Formula & Space group & System & lab value & Method & Remark & Result \\
\hline
Pb$_{4}$CaBa & Pnma, no. 62 & +1.5% isotropic strain within the (010) plane & - & DFT (r2SCAN) & - & average DOS within approximately ±0.4 eV of the Fermi level 0.474 states/eV per atom; E$_{strain}$ 3.027 meV/atom; mean in-plane stress σ$_{∥}$ (positive = tensile) 0.853 GPa \\
Pt$_{5}$Se$_{9}$Te & Cm, no. 8 & uniaxial [001] strain of -2.4% & - & r2SCAN+D3(BJ) & - & largest Pt–ligand distance in the first coordination shell 2.642 Å; ⟨ε$_{⊥}$⟩ 0.983 % \\
MgIn2SeSTe2 & Cm & - & - & PBE0+SOC & doubtful: it includes the strain energy of another functional's geometry & total energy with respect to the P1 configuration with 67% unlike-atom pairs 12.62 meV/atom \\
Mo$_{3}$Ti$_{4}$ & Cm, no. 8 & under an applied pressure of 15 GPa & - & PBEsol+DMFT & - & largest local d moment surviving at long times in the paramagnet 0.159 μ_B; largest instantaneous d-electron local moment 1.742 μ_B; quasiparticle mass enhancement 1/Z 1.142 \\
Ca2TeCl2 & P-3m1 & - & - & DD-r2SCANH & - & theoretical smallest valence-to-conduction band gap at the same k-point 4.836 eV \\
Al$_{12}$Ru$_{3}$Fe & Amm2, no. 38 & - & - & SevenNet-0 (machine-learned potential) & - & enthalpy of formation -0.48 eV atom⁻¹ \\
AsTe2 & R-3m & - & - & DFT (LDA) & - & theoretical band gap 0.00 eV \\
Ga$_{2}$Zn$_{2}$YCa & P-3m1, no. 164 & - & - & MS1 & - & average DOS within approximately ±0.2 eV of the Fermi level 0.385 states/eV per atom \\
ScLiAlSn & Pmmm & - & - & OFR2 & - & volume 18.8 Å3/atom \\
KSrGeO3F & P-6m2 & - & - & DFT (r2SCAN) & doubtful & harmonic average of the effective mass of holes over crystal directions 1.608 m0 \\
Sn$_{8}$GePb$_{7}$ & P-4, no. 81 & under an applied pressure of 0.5 GPa & - & LAK & - & theoretical band gap 0.00 eV \\
CuLi$_{2}$Au$_{9}$ & Cmmm, no. 65 & - & - & hybrid DFT (HSE06) & - & average DOS within approximately ±0.4 eV of the Fermi level 0.224 states/eV per atom \\
gamma-MgH2 & Pbcn & +1.6% uniaxial strain along [010] & unstrained MgH2 (P42/mnm): refractive index = 1.95 (at 589 nm, middle principal value) & HSE06+BSE & - & refractive index at 589 nm including excitonic effects 2.195 \\
Ru$_{2}$TaMg & Fm-3m, no. 225 & - & - & MN12-SX & - & average DOS within approximately ±0.2 eV of the Fermi level 0.533 states/eV per atom; Fermi velocity averaged over the Fermi surface 5.415 10⁵ m/s \\
cubic YOH & F-43m, no. 216 & - & YOH (fcc): optical gap = 3.6 eV (film, direct allowed transitions, approximate value) & HSEsol & - & theoretical band gap 4.86 eV \\
TaHf$_{2}$Si$_{2}$Ge & Cmmm, no. 65 & - & - & DFT-PBEsol & without LO-TO splitting & ω$_{max}$(Γ) 356 cm^-1 \\
Al$_{4}$Cu$_{2}$TaNb & C2, no. 5 & - & - & DFT (r2SCAN) & - & Ta-site bond length averaged over the 12 nearest neighbours 2.777 Å \\
C$_{14}$H$_{16}$Cu$_{2}$N$_{8}$S$_{4}$ & P-1, no. 2 & under an applied pressure of 0.5 GPa & C14H16Cu2N8S4 (P-1) at ambient pressure: volume = 11.05 Å³/atom (100 K, diffraction) & rVV10 & - & volume 10.6 Å3/atom \\
Ir$_{6}$Ti$_{2}$B & Fm-3m, no. 225 & - & - & DFT (r2SCAN) & - & volume 13.8 Å3/atom \\
K2Sb2TeSe3 & P1 & - & - & DFT-PBEsol & - & theoretical band gap 0.91 eV \\
Mo$_{2}$Cr$_{4}$Nb & R-3m, no. 166 & in the VCr$_{4}$Mo$_{2}$ lattice & - & vdW-DF-C09 & - & average DOS within approximately ±0.2 eV of the Fermi level 0.616 states/eV per atom \\
Sc$_{2}$MgO & R-3m, no. 166 & - & - & DFT (LDA) & - & theoretical band gap 0.00 eV \\
Al$_{4}$CuCo$_{2}$Ru & I4/mmm, no. 139 & ε$_{biax}$ = +1.5% in the (001) plane, all other strains zero & - & DFT-PBEsol & - & average DOS within approximately ±0.2 eV of the Fermi level 0.437 states/eV per atom; E$_{strain}$ 6.676 meV/atom; mean in-plane stress σ$_{∥}$ (positive = tensile) 5.696 GPa \\
Ga$_{5}$InP$_{2}$As$_{4}$ & Pm, no. 6 & +2.4% isotropic strain within the (001) plane & - & GFN1-xTB (tight binding) & - & E$_{strain}$ 9.950 meV/atom; mean in-plane stress σ$_{∥}$ (positive = tensile) 2.764 GPa \\
Pt$_{6}$Ti$_{2}$HfMg$_{3}$ & Cmmm, no. 65 & - & - & DFT (r2SCAN) & - & volume 15.9 Å3/atom \\
PbRu$_{2}$La$_{2}$Si & P4mm, no. 99 & - & - & DFT (r2SCAN) & - & enthalpy of formation -0.57 eV atom⁻¹ \\
C$_{7}$H$_{8}$Se & P2$_{1}$, no. 4 & under an applied pressure of 0.5 GPa & - & DD-r2SCANH & - & theoretical smallest valence-to-conduction band gap at the same k-point 5.580 eV \\
Hf3Ta2WN6 & P3m1 & +3% uniaxial strain along [11-20] & - & DFT (LDA) & - & average DOS within approximately ±0.4 eV of the Fermi level 0.341 states/eV per atom \\
Mg4NiSTe4 & I-4 & - & - & DFT-PBEsol & - & average DOS within approximately ±0.2 eV of the Fermi level 0.534 states/eV per atom; near-E$_{F}$ spin polarization -84.25 %; largest atomic spin magnetic moment 1.068 μ_B \\
Ti$_{2}$N$_{2}$S & P-3m1, no. 164 & - & - & DFT (r2SCAN) & - & B$_{0}$ 181 GPa \\
Ba2Bi2O5 & P21/c & +1.5% uniaxial strain along [010] & - & SevenNet-0+D3(BJ) (machine-learned potential) & - & volume 18.7 Å3/atom \\
In$_{3}$AsSb$_{2}$ & P-3m1, no. 164 & P-3m1 atomic arrangement with 17% mixed pairs & - & DFT (r2SCAN) & - & theoretical band gap 0.00 eV \\